We ran PBEsol on cubic Y2O3 and found that its longitudinal acoustic velocity (v_L) is 6.77 km/s, its shear wave velocity is 3.55 km/s and its Debye temperature is 482 K. As measured, it has a longitudinal speed of sound of 6.876 km/s (polycrystal, 99.99% dense, ultrasonic pulse-echo), a transverse speed of sound of 3.67 km/s (polycrystal, 99.99% dense, ultrasonic pulse-echo) and a Debye temperature of 451 K.

We ran r2SCAN+D3 on Os (P63/mmc) and found that its longitudinal acoustic velocity (v_L) is 6.02 km/s, its shear wave velocity is 3.56 km/s and its Debye temperature is 488 K. Experimentally, it has a longitudinal speed of sound of 5750 m/s (polycrystal, 293 K), a transverse speed of sound of 3340 m/s, or 3.34 km/s (hcp) and a Debye temperature of 500 K (0 K).